DFT results

When SrMgZn2F8 [Cmmm] (+0.8% biaxial strain in the (001) plane) is calculated with PET-MAD-S 1.6 (machine-learned potential), the volume is 13.2 Å³ per atom.
We ran r2SCAN on Pd2NiGe4 [R-3m, no. 166] and found that its volume is 16.4 Å³ per atom.
When LiLuZn [P-62m, no. 189] is calculated with r2SCAN, the volume is 19.9 Å³ per atom.
We ran PET-MAD-S 1.6 (machine-learned potential) on CaScSeS [R3m, no. 160] and found that its volume is 21.4 Å³ per atom.
We ran PET-OMat-S (machine-learned potential) on SrTi2Pt2 [I4/mmm, no. 139] and found that its volume is 21.3 Å³ per atom.
When GaAl3N2As2 [Cmm2] is calculated with SCAN+rVV10, the volume is 15.7 Å³ per atom.
We ran LAK on TaNiSi [F-43m] (at 5 GPa) and found that its volume is 14.9 Å³ per atom.
When Nb2WMoC4 [Cm, no. 8] is calculated with r2SCAN+SOC, the volume is 11.0 Å³ per atom.
We ran rVV10 on PbBi2S4 [R-3m, no. 166] and found that its volume is 27.0 Å³ per atom. In experiments on PbBi2S4 (Pnma), the volume is 25.19 Å³/atom (diffraction).
When Ca2CdO3 [P-3m1, no. 164] is calculated with PBEsol, the volume is 13.4 Å³ per atom.
When KLi2VO4 [I-42m, no. 121] is calculated with SOGGA11 (remark: doubtful: it relaxed to a cell whose proportions differ from the given one's by over 8%), the volume is 13.7 Å³ per atom.
When PtPdAgIn [Cmm2, no. 35] is calculated with PET-MAD-S 1.6 (machine-learned potential), the volume is 16.9 Å³ per atom.
We ran r2SCAN+rVV10 on ZnBi2F8 [C2/m] and found that its volume is 14.2 Å³ per atom.
We ran r2SCAN on In2Al2P3As [P-4m2, no. 115] and found that its volume is 23.6 Å³ per atom.
When Ti4ZnInN2 [P-6m2, no. 187] is calculated with HSE06, the volume is 13.6 Å³ per atom.
We ran vdW-DF3-opt1 on PtPdAg4 [Pmmm] and found that its volume is 16.2 Å³ per atom.